When Zr4PtIn2Ga (I4/mmm) is calculated with r²SCAN, the formation energy per atom is -0.6 eV/atom. When Mo2Nb (P-3m1, no. 164) is calculated with mBEEF (remark: doubtful: it includes the strain energy of another functional's geometry), the formation energy per atom is -0.1 eV/atom. We ran r²SCAN on SnZnCu2S4 (Pmc21, no. 26) and found that its formation energy per atom is -0.5 eV/atom. In experiments on SnZnCu2S4 (I-4), the formation enthalpy is -468 kJ/mol (at 298 K, by reaction calorimetry from simple sulphides). We ran GGA-PBEsol on Ni5Pt2Fe2 (C2/m, no. 12) and found that its formation energy per atom is 0.0 eV/atom. We ran HSE06 on Ag8SbAs2 (C2/m, no. 12) (remark: doubtful: it includes the strain energy of another functional's geometry) and found that its formation energy per atom is 0.1 eV/atom. When Bi2GaZr5Hf (Amm2, no. 38) is calculated with MS1, the formation energy per atom is -0.5 eV/atom. We ran rVV10 on SnNb2Te6 (C2/m, no. 12) and found that its formation energy per atom is -0.3 eV/atom. We ran PET-OMat-S (machine-learned potential) on HfTa3Sb4 (R3) and found that its formation energy per atom is -0.1 eV/atom. When ordered Pt3Si0.25Ge0.75 (P-42m, no. 111) is calculated with r²SCAN, the formation energy per atom is -0.4 eV/atom. When NbZr2CN2 (P-3m1, no. 164) is calculated with SOGGA (remark: doubtful: it includes the strain energy of another functional's geometry), the formation energy per atom is -1.4 eV/atom. When a freestanding sheet of ordered WSe0.5Te1.5 (Pmc21, no. 26) (1L) is calculated with HSE06 (remark: doubtful: it includes the strain energy of another functional's geometry), the formation energy per atom is -0.2 eV/atom. We ran MS0 on ScHf2Zn9 (C2/m) (remark: doubtful: it includes the strain energy of another functional's geometry) and found that its formation energy per atom is -0.3 eV/atom. When Co5Al5Ga (Imm2) is calculated with OFR2 (remark: doubtful: it includes the strain energy of another functional's geometry), the formation energy per atom is -0.5 eV/atom. When Al2Ir (P-62m, no. 189) is calculated with HSE06 (remark: doubtful: it includes the strain energy of another functional's geometry), the formation energy per atom is -0.9 eV/atom. We ran HSE06 on Rh5Hf4Sc (P4/mmm, no. 123) (remark: doubtful: it includes the strain energy of another functional's geometry) and found that its formation energy per atom is -1.0 eV/atom. We ran r²SCAN on Co4Mn8Si3Ge (P-43m, no. 215) (remark: doubtful) and found that its formation energy per atom is -0.3 eV/atom. When Zn2Fe (I41/amd, no. 141) is calculated with MACE-MPA-0 (machine-learned potential), the formation energy per atom is 0.0 eV/atom. When Fe2Si (P-62m, no. 189) is calculated with GGA-PBEsol, the formation energy per atom is -0.4 eV/atom. Experimentally, Fe2Si (phase not stated) has a formation enthalpy of -77.9 kJ/mol. When a freestanding sheet of ZnSbI (Cmcm, no. 63) (1L) is calculated with r²SCAN+D3(BJ), the formation energy per atom is -0.4 eV/atom. We ran GGA-PBEsol on GaCo2Ge2 (P-3m1, no. 164) and found that its formation energy per atom is -0.3 eV/atom. We ran MS0 on LaYMo2O8 (I-4m2) (remark: doubtful: it includes the strain energy of another functional's geometry) and found that its formation energy per atom is -2.8 eV/atom. When W2SnS5Te (Cm) is calculated with rVV10, the formation energy per atom is -0.5 eV/atom. We ran r²SCAN on Ti4CuFeSi4 (Cm, no. 8) and found that its formation energy per atom is -0.6 eV/atom. When Cs3HSe2O8 phase III is calculated with GGA-PBEsol, the formation energy per atom is -1.3 eV/atom.